Crystal; Symmetry; System; Functional; Remark; Mean atomic volume [Å^3/atom]; measured
ZnIn2Se4; I-4; -; PET-OMAD-S (machine-learned potential); -; 26.5; volume 26.60 Å³/atom (diffraction)
tetragonal AgCsPo; P4/nmm, no. 129; -; r2SCAN+SOC; -; 38.9; -
Hg2ZnSeTe2; Imm2; -1.2% uniaxial strain along [100]; Stillinger-Weber (force field); -; 29.7; -
rhombohedral Pt3Se5Te; R3, no. 146; -; rVV10; -; 22.6; -
monoclinic gallium(III) sulfide; Cc, no. 9; [010] axis strained uniaxially by -1%; DFT (r2SCAN); -; 21.8; unstrained Ga2S3 (Cc): volume 21.34 Å³/atom (294 K, diffraction)
hexagonal zinc sulfide; -; [1-100] axis strained uniaxially by -4.5%; DFT (r2SCAN); -; 19.2; unstrained ZnS (P63mc): volume 19.81 Å³/atom (diffraction)
Co3NiSi8; Pm-3m; -; r2SCAN+rVV10; -; 12.5; -
tetragonal Ag2Cu2S4Ti; I-42m, no. 121; -; PBE0; -; 20.3; -
ZnCd3Se4; P-43m; -; DFT-PBEsol; -; 26.7; -
tetragonal Mn2Sn; I4/mmm, no. 139; -; hybrid DFT (HSE06); doubtful: it relaxed to a cell whose proportions differ from the given one's by over 8%; 18.2; Mn2Sn (P63/mmc): volume 15.48 Å³/atom (diffraction)
tetragonal CuLiNaPS4; I-4, no. 82; under biaxial strain of -1.6% in the (001) plane; DFT (r2SCAN); -; 19.5; -
cubic magnesium silicide; -; [001] axis strained uniaxially by +1.2%; WC; -; 21.3; unstrained Mg2Si (Fm-3m): volume 21.34 Å³/atom (diffraction)
rhombohedral indium monotelluride; R3m, no. 160; under biaxial strain of -3% in the (0001) plane; DFT (LDA); -; 33.0; unstrained InTe (Fm-3m): volume 29.22 Å³/atom (diffraction)
orthorhombic AlSiTa; Fdd2, no. 43; -; hybrid DFT (HSE06); -; 15.3; -
emplectite (BiCuS2); -; [001] axis strained uniaxially by -0.8%; DFT (r2SCAN); -; 21.9; unstrained BiCuS2 (Pnma): volume 21.85 Å³/atom (diffraction)
tetragonal CuMoZr2; P4/mmm, no. 123; -; MACE-MPA-0 (machine-learned potential); -; 18.2; -